Calculated properties

Crystal, Symmetry, System, Theory, Computed Eg [eV], experiment
aluminum, -, (001)-plane biaxial strain: +2%, PBEsol+D3(BJ), 0.00, "unstrained Al (Fm-3m): band gap 0 eV (a metal, no gap)"
Sc2PBr3, P4/mmm, -, DFT (r2SCAN), 0.00, -
rubidium iodide, P63/mmc, "under a pressure of 1 GPa, initially wurtzite-type", GW (G0W0@PBE), 5.96, RbI (Fm-3m) at ambient pressure: band gap 6.2 eV (at an uncertain temperature)
InGaAl2N4, I-4, +1.2% uniaxial strain along [100], PBE0@PBE, 4.07, -
scandium aluminate, I4/mcm, -, DFT (r2SCAN), 3.20, -
cadmium germanium arsenide, Pmn21, -, revPBE, 0.00, "CdGeAs2 (phase not stated): band gap 0.53 eV (crystalline state, from electrical measurements)"
CsRbZrF6, P-3m1, uniaxial strain ∥ [1-100]: -0.75%, DFT-PBE, 6.97, -
ordered Hf0.5Ti0.5O2, P-4m2, -, GW (G0W0@PBE), 3.90, "Hf0.5Ti0.5O2 (orthorhombic, Pbcn): optical gap 3.42 eV (film, annealed, indirect allowed transition, XPS Hf:Ti 0.38:0.62, optical absorption)"
ScPb2BiO6, Fm-3m, on the lattice of ScPb2SbO6, hybrid DFT (HSE06), 3.73, -
InGaN2, Cm, -0.75% biaxial strain in the (010) plane, DFT-PBEsol, 0.51, "In0.5Ga0.5N (alloy, wurtzite, P63mc): band gap 1.75 eV (film, 295 K, optical absorption)"
antiperovskite Sc3InN, Pm-3m, (001)-plane biaxial strain: -0.5%, MS2, 0.00, -
ordered MnGa0.75Al0.25, Pmmm, -, DFT-PBEsol, 0.00, -
SrPbRu2O6, I-42m, "ε_biax = +1% in the (110) plane, all other strains zero", DFT-PBEsol, 0.00, -
TaNbO5, C2/m, 3 GPa, HSE06@PBE, 3.74, -
Si2As3PO14, P1, -, HSE06@PBE, 4.71, -
YAl2GaN4, Cmmm, (010)-plane biaxial strain: +1.5%, DFT-PBE, 1.74, -
ordered AlAs0.5Sb0.5, P-4m2, -, hybrid DFT (HSE06), 1.43, -
VSn2NbTe8, P2/m, -, LAK, 0.00, -
ordered Cd0.5Zn0.5S, P63mc, (10-10)-plane biaxial strain: -1%, PBE0@PBE, 3.18, -
lanthanum lutetium oxide, Pnma, -, DFT (LDA), 4.48, "optical gap 5.6 eV (at an unstated temperature, on a single crystal)"
In2AlGaTe6, P1, -, DFT-PBEsol, 0.59, -
HfPtSe4, P2/m, -, r²SCAN+rVV10, 0.36, -
LaMnSi2, Cmcm, (100)-plane biaxial strain: +2.4%, RPBE, 0.00, -
Ge3C, P3m1, (0001)-plane biaxial strain: -1.6%, GFN1-xTB (tight binding), 0.00, -